First-principles data

Within r2SCAN meta-GGA, AgCu2AsS4 (space group I-4) is found to have a bulk modulus B of 73 GPa.
Within r2SCAN meta-GGA, boric oxide-I is found to have a bulk modulus B of 52 GPa. Measurements on B2O3 (Cmc21) find a bulk modulus of 169.9 GPa (XRD equation of state).
Within r2SCAN meta-GGA, boron nitride (space group Amm2) is found to have a bulk modulus B of 110 GPa. In experiments on BN (zinc blende, F-43m), the bulk modulus is 400 GPa (300 K).
Ti4V4N7 (titanium vanadium nitride) (space group I4/mmm) was studied in r2SCAN meta-GGA, where its bulk modulus B equals 242 GPa.